Formula & Space group & System & Functional & Remark & Result & experiment \\
\hline
matlockite-type BrFSr & P4/nmm & -3% strain applied along the [110] axis & DFT (PBE) & - & unit cell dimension a 4.177 Å; calculated density 4.525 g/cm^3; average nearest-neighbor distance ⟨d$_{NN}$⟩ 2.747 Å; distance from fluorine to the closest atom in its first coordination shell 2.523 Å; distance from fluorine to the furthest atom in its first coordination sphere 2.523 Å & unstrained BrFSr (PbFCl type, P4/nmm): a = 4.218, c = 7.337 Å \\
BeSe$_2$Zn & P3m1 & - & DFT (PBE) & - & calculated density 4.714 g/cm^3; average nearest-neighbor distance ⟨d$_{NN}$⟩ 2.309 Å; unit cell dimension a 3.850 Å; c-axis length 6.375 Å; average Se-site bond length (first coordination sphere) 2.338 Å & - \\
cubic perovskite silver tantalate & - & - & GLLB-SC & - & hole eff. mass (directional harmonic avg.) 1.493 m0 & - \\
Ge9Si7 & Pm & -2.4% biaxial strain in the (100) plane & CHGNet 0.3.0 (machine-learned potential) & - & E$_{strain}$ 4.728 meV per atom; mean in-plane stress σ$_∥$ (positive = tensile) -1.434 GPa & - \\
N$_3$NbTaTi & C2/m & - & DFT (PBEsol) & doubtful: it includes the strain energy of another functional's geometry & formation energy from the elements -1.44 eV per atom & - \\
InGa6As7 & R3m & -0.8% biaxial strain in the (11-20) plane & DFT (PBEsol) & - & V/N 23.2 Å^3/atom & - \\
Ba$_4$KOSb$_3$ & I4/mcm & - & HSEsol & - & calculated band gap E$_g$ 1.60 eV & - \\
ordered Sc$_{0.5}$Al$_{0.25}$Ga$_{0.25}$N & P$\bar{1}$ & P$\bar{1}$ site ordering, fraction of unlike pairs = 80% & DFT (PBE) & - & V/N 10.4 Å^3/atom & - \\
AlNaPt$_3$ & P6/mmm & - & DFT (PBE) & - & unit cell dimension a 5.512 Å; c-axis length 6.669 Å; calculated density 12.02 g/cm^3; average nearest-neighbor distance ⟨d$_{NN}$⟩ 2.626 Å; distance from platinum to the closest atom in its first coordination shell 2.497 Å; distance from platinum to the furthest atom in its first coordination sphere 2.497 Å & - \\
Al$_4$CoRh$_2$Ru & P4mm & biaxial ε$_∥$ = -1.5%, (001) plane & DFT (r2SCAN) & - & V/N 12.5 Å^3/atom & - \\
ordered Sc$_{0.8}$In$_{0.2}$N & Immm & biaxial ε$_∥$ = +0.8%, (010) plane & DFT (PBE) & - & V/N 12.0 Å^3/atom & - \\
Ce$_2$HfO$_6$ & P$\bar{3}$m1 & - & PET-OMat-S (machine-learned potential) & - & V/N 12.7 Å^3/atom & - \\
YTaO4 & I41md & on the lattice of ScTaO4 & DFT (r2SCAN) & - & hole eff. mass (directional harmonic avg.) 2.317 m0 & - \\
ordered PbS$_{0.5}$Se$_{0.5}$ & - & sheet & DFT-LDA & doubtful & E$_{vac}$ − E$_{VBM}$ 4.53 eV & - \\
TaNb3Bi4 & Pmm2 & - & DFT (PBEsol) & - & formation energy from the elements 0.31 eV per atom & - \\
AsBInN & R3m & pressurized to 2 GPa & revTPSS & - & density of states within about 0.2 eV of the Fermi energy 0.167 states/eV per atom & - \\
Fe2Pt3Ni3 & C2/m & +2% biaxial strain in the (001) plane, other dimensions held & DFT (PBE) & - & density of states within about 0.2 eV of the Fermi energy 1.090 states/eV per atom; electron spin polarization in an energy window around E$_F$ -58.93 %; maximum atom-resolved spin moment 2.864 μB; E$_{strain}$ 14.30 meV per atom; mean in-plane stress σ$_∥$ (positive = tensile) 8.421 GPa & - \\
TlAuNP & R3m & at 3 GPa & PBE+D3(BJ) & - & DOS at E$_F$ 0.578 states/eV per atom; mean Fermi velocity ⟨v$_F$⟩ 5.581 10⁵ m/s & - \\
sodium bismuth disulfide & R$\bar{3}$m & ε$_{biax}$ = -1.5% in the (0001) plane, all other strains zero & PBE+D3(BJ) & - & E$_{strain}$ 4.326 meV per atom; mean in-plane stress σ$_∥$ (positive = tensile) -1.966 GPa & - \\
Ba$_3$Co$_4$Sn$_4$ & I$\bar{4}$3m & - & DFT (PBE) & - & net magnetization 0.00 Bohr magnetons per atom & - \\
kappa-aluminum(III) oxide & - & biaxial ε$_∥$ = +2.4%, (010) plane & PET-OMat-S (machine-learned potential) & - & E$_{strain}$ 11.62 meV per atom; mean in-plane stress σ$_∥$ (positive = tensile) 7.965 GPa & - \\
wurtzite InN & P63mc & - & DFT (PBEsol) & - & V/N 15.5 Å^3/atom & volume = 15.39 Å³/atom (diffraction) \\
Ag$_2$AlMg & Fm$\bar{3}$m & - & DFT (PBEsol) & - & formation energy from the elements -0.21 eV per atom & - \\
lead(II) titanate & Amm2 & - & RPBE & - & hole eff. mass (directional harmonic avg.) 0.533 m0 & - \\